DFT results

## Ti6In2O [Fm-3m, no. 225]
r2SCAN results
mean atomic volume: 16.1 Å3/atom

## orthorhombic SrPbO3
r²SCAN+rVV10 results
mean atomic volume: 14.7 Å3/atom
measured: volume = 14.54 Å³/atom (diffraction)

## Sc4GaTe3 [P2/c, no. 13]
r²SCAN+rVV10 results
mean atomic volume: 24.4 Å3/atom

## Hg7PtIn32Se24 [P1, no. 1]
r²SCAN+rVV10 results
mean atomic volume: 28.2 Å3/atom

## Sn8Ge15ReO48 [P1, no. 1]
r2SCAN results
mean atomic volume: 13.3 Å3/atom

## RbInTe [Pnma, no. 62]
HSE06+D3 results
mean atomic volume: 36.8 Å3/atom

## SnSbSe2Cl [Pnma, no. 62]
r²SCAN+rVV10 results
mean atomic volume: 29.4 Å3/atom

## CdAlBiTe [R3m, no. 160]
r²SCAN+rVV10 results
mean atomic volume: 33.0 Å3/atom

## Rb2ZrTe3 [P21/c, no. 14]
r²SCAN+rVV10 results
mean atomic volume: 38.2 Å3/atom

## SrCaMgP2 [Cmc21, no. 36]
r2SCAN results
mean atomic volume: 25.2 Å3/atom

## CaSmGa [P63/mmc, no. 194]
r2SCAN results
mean atomic volume: 26.7 Å3/atom

## In2O3 [C2/m, no. 12], NSP calculation
r2SCAN results
mean atomic volume: 13.2 Å3/atom
measured: In2O3 (R-3c): volume = 12.61 Å³/atom (diffraction)

## TlSb [P63mc, no. 186]
r²SCAN+rVV10 results
mean atomic volume: 36.8 Å3/atom
measured: TlSb (Pm-3m): volume = 28.76 Å³/atom (diffraction)

## A15 Cr3Ge
PBEsol results
mean atomic volume: 11.6 Å3/atom

## olivine-type Li2ZnBr4
r²SCAN+rVV10 results
mean atomic volume: 24.0 Å3/atom
measured: volume = 24.79 Å³/atom (diffraction)

## ferroelectric LiTaO3 [R3c, no. 161]
HSE06 results
mean atomic volume: 10.5 Å3/atom
measured: volume = 10.56 Å³/atom (diffraction)

## HfTi4N4 [Cm, no. 8]
r²SCAN+rVV10 results
mean atomic volume: 10.9 Å3/atom

## Sr23Ca8InO32 [P4/mmm]
r²SCAN0 results
mean atomic volume: 16.1 Å3/atom

## YCrO4F [P21/c]
r2SCAN results
mean atomic volume: 13.1 Å3/atom

## Ca5ZnO6 [C2, no. 5]
r²SCAN+rVV10 results
mean atomic volume: 13.0 Å3/atom

## hcp Co [P63/mmc], no spin
r2SCAN results
mean atomic volume: 9.9 Å3/atom
measured: Co (P63/mmc): volume = 11.07 Å³/atom (diffraction)

## X1-La2SiO5
r2SCAN results
mean atomic volume: 14.7 Å3/atom

## ZrOTe [P4/nmm]
HSE06+D3 results
mean atomic volume: 18.4 Å3/atom

## Ag3BO3 [R32, no. 155]
r2SCAN results
mean atomic volume: 13.4 Å3/atom
measured: volume = 13.59 Å³/atom (diffraction)

## Tc3Co [P63/mmc, no. 194]
r2SCAN results
mean atomic volume: 13.2 Å3/atom

## BeHgSi2P4 [I-4, no. 82]
HSE06 results
mean atomic volume: 18.7 Å3/atom

## Sr23Ca8MoO32 [P4/mmm, no. 123]
r2SCAN results
mean atomic volume: 16.3 Å3/atom

## Sr3La4O9 [Cc]
r2SCAN results
mean atomic volume: 16.3 Å3/atom

## SmHO [F-43m]
r2SCAN results
mean atomic volume: 13.4 Å3/atom

## Sc3SiS2 [Immm]
r²SCAN+rVV10 results
mean atomic volume: 18.5 Å3/atom

## MnFeSiO4 [Pnma]
r²SCAN+U results
mean atomic volume: 11.3 Å3/atom

## Cd3Te2S [P3m1, no. 156]
r²SCAN+rVV10 results
mean atomic volume: 31.2 Å3/atom